SevenNet-0 (machine-learned potential) predicts that tetragonal Ti5Co4Pt (P4/mmm, tetragonal) has a G_Hill of 20.38 GPa, an E_Hill of 58.70 GPa, an elastic tensor component C11 of 173.0 GPa, an elastic tensor component C12 of 160.5 GPa, an elastic tensor component C13 of 157.9 GPa and an elastic tensor component C33 of 173.7 GPa.
SCAN gives tetragonal Sr2HfSnS6 (P4mm, tetragonal) a density of states N(E) averaged over approximately EF ± 0.2 eV of 0.112 states/eV per atom.
PBEsol gives tetragonal SrAg2Sn2 (P4/nmm, tetragonal) an atomic volume of 24.7 Å^3/atom. When SrAg2Sn2 (I4/mmm) is measured, the volume is 25.58 Å³/atom (diffraction).
PBEsol gives VMnCoPd (Pmmm) (remark: doubtful) a lowest optical phonon frequency at Γ (imaginary shown as negative) of 143.1 1/cm.
HSE06+D3(BJ) predicts that rhombohedral ZrTi3S8 (R-3m, rhombohedral) has a bulk elastic modulus of 49 GPa.
HSE06 predicts that Pb2Zn2SSe3 (P3m1) has an atomic volume of 29.3 Å^3/atom.
GFN1-xTB (tight binding) gives rhombohedral SnSi6C2Ge5 (R3m, rhombohedral) a density of states N(E) averaged over approximately EF ± 0.4 eV of 0.112 states/eV per atom.
r2SCAN gives orthorhombic LaCuAg3Si2 (Amm2, orthorhombic) ((001)-plane biaxial strain: -1.5%) a unit-cell parameter a of 4.138 Å, a unit-cell edge length b of 4.251 Å, a length of lattice vector c of 14.34 Å, a ρ of 7.668 g/cc, a mean NN distance of 2.583 Å and a shortest Ag nearest-neighbour distance of 2.520 Å.
PBEsol+DMFT predicts that tetragonal Tl2NbBr4I2 (I4/mmm, tetragonal) has a long-time d-shell moment in the paramagnet (maximum over sites) of 0.931 μB and a largest unscreened (instantaneous) d-shell local moment of 1.706 μB.
r²SCAN+D3(BJ) predicts that thiourea (thiocarbamide) (Pnma, orthorhombic) has an atomic volume of 10.4 Å^3/atom. As measured, it has a volume of 11.27 Å³/atom (diffraction).
PET-OMat-S (machine-learned potential) gives triclinic W2Rh2CoAl5 (P-1, triclinic) (ordered P-1 structure) a formation energy of -0.45 eV/atom.
SevenNet-0 (machine-learned potential) predicts that Ag7Au (C2/m) has a G_Hill of 14.70 GPa, an E_Hill of 41.96 GPa, a Poisson's ratio from the Hill-averaged bulk and shear moduli of 0.427, a longitudinal wave speed cL in a polycrystal of 3.244 km/s, a polycrystalline shear wave velocity of 1.160 km/s and an elastic-constant Debye temperature TD of 149.5 K.
PBEsol predicts that cubic Ba2MnMoO6 (Fm-3m, cubic) has a ρ of 6.755 g/cc, a mean NN distance of 2.137 Å, a unit-cell parameter a of 8.004 Å and a mean bond length between the Ba site and its 12 nearest neighbours of 2.830 Å. In the lab, it shows a = 8.182 Å (diffraction).
r2SCAN gives orthorhombic NaSb3O4Br2 (Amm2, orthorhombic) a calculated electronic band gap of 1.97 eV.
PBEsol predicts that monoclinic SrTaH7 (P2_1/m, monoclinic) (at a pressure of 6 GPa) has a hole effective mass mh* harmonically averaged over directions of 0.516 m_0.
r²SCAN+D3(BJ) predicts that trigonal Ti3S4SeTe (P3m1, trigonal) (at the lattice parameters of Hf3S4SeTe) has a mean NN distance of 2.534 Å and a mean bond length between the Ti site and its 6 nearest neighbours of 2.550 Å.
TM predicts that hexagonal KHfCl3 (P6_3/mmc, hexagonal) has an atomic volume of 24.9 Å^3/atom.
PBEsol gives monoclinic CoNiGeSi (Pm, monoclinic) ((001)-plane biaxial strain: +1%) an atomic volume of 12.4 Å^3/atom.
optB86b-vdW+U gives chalcopyrite CuAlSe2 (I-42d) (+3% biaxial strain in the (100) plane) a hole effective mass mh* harmonically averaged over directions of 0.367 m_0.
r2SCAN gives NiAs-type scandium monotelluride ((10-10)-plane biaxial strain: -0.5%) a length of lattice vector c of 6.896 Å, a ρ of 5.593 g/cc, a mean NN distance of 2.946 Å, a shortest Te nearest-neighbour distance of 2.946 Å, a first-shell Te bond distance (max.) of 2.952 Å and a strain perpendicular to the (10-10) plane of 0.498 %. Measurements on unstrained ScTe (NiAs type, P63/mmc) find a = 4.12, c = 6.748 Å. Measurements on unstrained ScTe (hexagonal, P63/mmc) find a density of 5.65 g/cm³ (298 K).
HSE06 predicts that orthorhombic NiRuCu3 (Imm2, orthorhombic) ([010], [100] shear strain component = +3.38%) has a calculated electronic band gap of 0.00 eV.
SCAN+rVV10 gives MnGeO2 (Cmc21) (-1% biaxial strain in the (010) plane) a largest local spin magnetic moment μ_spin of 4.370 μB.
HSE06 gives trigonal CaRhO6Br (P312, trigonal) ((0001)-plane biaxial strain: -1.2%) an atomic volume of 12.0 Å^3/atom.
r2SCAN gives tetragonal Hf5Sb4 (I4/m, tetragonal) (at the lattice parameters of Hf5Bi4) a mean NN distance of 2.932 Å and a mean bond length between the Sb site and its 6 nearest neighbours of 2.953 Å.